Simulation summary

- orthorhombic Nb8Fe (Fmmm): HSE calculated band gap 0.00 eV
- In2Ga3PSb4 (R3m): HSE12s+SOC (remark: doubtful: the k-points may have missed a band edge, or a crossing of bands) calculated band gap 0.25 eV
- Sb2SSe2 (R3m), sheet, 2 layers: PBEsol+D3 calculated band gap 0.20 eV; vs experimental value: Sb2SSe2 (alloy, Pnma): band gap = 1.25 eV (nanostructure, optical absorption)
- orthorhombic Mo2Pd10Cu3Ag (Amm2): r²SCAN+SOC calculated band gap 0.00 eV
- monoclinic Zr3Pt2Ni (P21/m): HSE calculated band gap 0.00 eV
- TiAu2Al, (110) thin film, about 9 Å thick: PBEsol+DMFT calculated band gap 0.00 eV
- tetragonal ordered InAs0.2Sb0.8(100) surface (I-4), 20.3 Å film: GAM calculated band gap 0.53 eV
- In4GaAs5 (I-4), (100) surface, 19.0 Å film: HISS calculated band gap 1.46 eV; vs experimental value: In0.8Ga0.2As (alloy, zinc blende, F-43m): band gap = 0.52 eV (film, 300 K, photoluminescence)
- tetragonal YbRu2Ge2(100) surface (I4/mmm), 10.5 Å film: HSEsol calculated band gap 0.00 eV
- monoclinic BiGaO3(001) surface (P21/c), 3.8 Å film: GGA-PBEsol calculated band gap 3.30 eV
- rhombohedral Sc4Ti2Zn7 (R3m): r²SCAN calculated band gap 0.00 eV
- monoclinic Ni6CuAgSnPb11 (Pm): HSE calculated band gap 0.00 eV
- rhombohedral YPt2Al (R-3m): GGA-PBEsol calculated band gap 0.00 eV
- triclinic GeC2Sn3Si2 (P1): HSE calculated band gap 0.94 eV
- hexagonal Y3Rh2NiIn3(10-10) surface (P-62m), 19.3 Å film: HISS calculated band gap 0.00 eV
- tetragonal Ta2NbMo5 (I4/mmm): r²SCAN+SOC calculated band gap 0.00 eV